First-principles data

We ran HSE06 on LiNaCO<sub>3</sub> (No. 189) and found that its calculated E<sub>g</sub> (direct) is 6.32 eV.

We ran r2SCAN on cubic CaSiO<sub>3</sub> perovskite (No. 221) and found that its calculated E<sub>g</sub> (direct) is 5.97 eV.

When tavorite-type LiVPO<sub>4</sub>F is calculated with HSE06, the calculated E<sub>g</sub> (direct) is 3.20 eV, the crystallographic density D<sub>x</sub> is 3.25 g/cc and the energy above the lowest-energy combination of other phases is -20 meV per atom.

We ran HSE06 on Rb2SiS3 (C2/m) and found that its calculated E<sub>g</sub> (direct) is 3.99 eV and its calculated band gap including spin-orbit coupling is 3.91 eV.

When Ni<sub>3</sub>B<sub>2</sub>O<sub>6</sub> kotoite is calculated with HSE06, the calculated E<sub>g</sub> (direct) is 5.02 eV.

When AlGePo (R-3m) is calculated with HSE06, the calculated E<sub>g</sub> (direct) is 0.63 eV.

We ran HSE06 on Ge<sub>2</sub>Sb<sub>2</sub>Se<sub>5</sub> (No. 164) and found that its calculated E<sub>g</sub> (direct) is 0.46 eV.

When Bi<sub>2</sub>GeO<sub>5</sub> (No. 36) is calculated with HSE06, the calculated E<sub>g</sub> (direct) is 3.86 eV. In the lab, Bi2GeO5 (orthorhombic, Cmc21) shows an optical gap of 3.35 eV (powder, nanostructure, from absorption edge near 370 nm, nanosheet microflowers, UV-vis diffuse reflectance).

We ran HSE06 on InSiS3 (R-3) and found that its calculated E<sub>g</sub> (direct) is 2.87 eV.

We ran HSE06 on weberite-type NbLa<sub>3</sub>O<sub>7</sub> (No. 62) and found that its calculated E<sub>g</sub> (direct) is 4.48 eV.

We ran HSE06 on In<sub>4</sub>CdAs<sub>4</sub>Se (No. 160) and found that its calculated E<sub>g</sub> (direct) is 0.37 eV and its calculated band gap including spin-orbit coupling is 0.24 eV.

When KNbO3 (Amm2) is calculated with HSE06, the calculated E<sub>g</sub> (direct) is 4.57 eV, the crystallographic density D<sub>x</sub> is 4.61 g/cc and the energy above the lowest-energy combination of other phases is -54 meV per atom. Experiment gives it a density of 4.617 g/cm³ (orthorhombic).

When Ga<sub>3</sub>K<sub>2</sub> (No. 139) is calculated with HSE06, the calculated E<sub>g</sub> (direct) is 0.88 eV.

We ran HSE06 on ZnSb<sub>2</sub>F<sub>8</sub> (No. 12) and found that its calculated E<sub>g</sub> (direct) is 5.84 eV.

When Sn<sub>3</sub>SrCs<sub>4</sub>Se<sub>9</sub> (No. 146) is calculated with HSE06, the calculated E<sub>g</sub> (direct) is 2.62 eV and the calculated band gap including spin-orbit coupling is 2.57 eV.

When WZnO<sub>4</sub> (No. 13) is calculated with HSE06, the calculated E<sub>g</sub> (direct) is 4.43 eV and the calculated band gap including spin-orbit coupling is 4.40 eV.

We ran r2SCAN on Pb<sub>3</sub>GeO<sub>5</sub> (No. 4) and found that its calculated E<sub>g</sub> (direct) is 2.84 eV.

When CaSi<sub>2</sub>B<sub>2</sub>O<sub>8</sub> (No. 2) is calculated with HSE06, the calculated E<sub>g</sub> (direct) is 8.41 eV.

When scheelite-type WBaO<sub>4</sub> (No. 88) is calculated with HSE06, the calculated E<sub>g</sub> (direct) is 6.38 eV.

We ran r2SCAN+U on TiCrPdO<sub>6</sub> (No. 102) and found that its calculated E<sub>g</sub> (direct) is 0.22 eV.

When ordered GaSb<sub>0.5</sub>P<sub>0.5</sub> (No. 122) is calculated with r2SCAN, the calculated E<sub>g</sub> (direct) is 1.23 eV.

We ran HSE06 on bismutocolumbite (NbBiO<sub>4</sub>) and found that its calculated E<sub>g</sub> (direct) is 4.53 eV, its crystallographic density D<sub>x</sub> is 7.24 g/cc and its energy above the lowest-energy combination of other phases is -37 meV per atom. As measured, NbBiO4 (P-1) has a band gap of 3.36 eV (powder, diffuse reflectance). As measured, NbBiO4 (phase not stated) has a density of 7.297 g/cm³ (from XRD lattice parameters).

When Bi2O2Te (I4/mmm) is calculated with HSE06, the calculated E<sub>g</sub> (direct) is 1.71 eV.

We ran HSE06 on AlMg<sub>2</sub>AgS<sub>4</sub> (No. 121) and found that its calculated E<sub>g</sub> (direct) is 3.76 eV and its calculated band gap including spin-orbit coupling is 3.54 eV.

We ran HSE06 on Bi<sub>3</sub>SbTe<sub>6</sub> (No. 11) and found that its calculated E<sub>g</sub> (direct) is 1.00 eV and its calculated band gap including spin-orbit coupling is 0.51 eV.

We ran HSE06 on Sn<sub>2</sub>Cd<sub>2</sub>As<sub>3</sub>P (No. 5) and found that its calculated E<sub>g</sub> (direct) is 0.51 eV and its calculated band gap including spin-orbit coupling is 0.44 eV.

When ilmenite-type ZnGeO3 (R-3) is calculated with PBE0, the calculated E<sub>g</sub> (direct) is 5.36 eV, the crystallographic density D<sub>x</sub> is 6.26 g/cc and the energy above the lowest-energy combination of other phases is 36 meV per atom.

We ran HSE06 on Nb<sub>2</sub>Bi<sub>2</sub>BaO<sub>9</sub> (No. 36) and found that its calculated E<sub>g</sub> (direct) is 3.66 eV.

We ran HSE06 on In<sub>5</sub>As<sub>3</sub>Se<sub>3</sub> (No. 25) and found that its calculated E<sub>g</sub> (direct) is 0.87 eV.

When Ru<sub>2</sub>Hg<sub>2</sub>O<sub>7</sub> (No. 227) is calculated with HSE06, the calculated E<sub>g</sub> (direct) is 1.22 eV.

We ran HSE06 on BaTi5O11 (P21/c) and found that its calculated E<sub>g</sub> (direct) is 4.29 eV and its calculated band gap including spin-orbit coupling is 4.29 eV.

When Ga<sub>2</sub>Cu<sub>2</sub>Te<sub>3</sub>Se (No. 5) is calculated with HSE06, the calculated E<sub>g</sub> (direct) is 1.34 eV.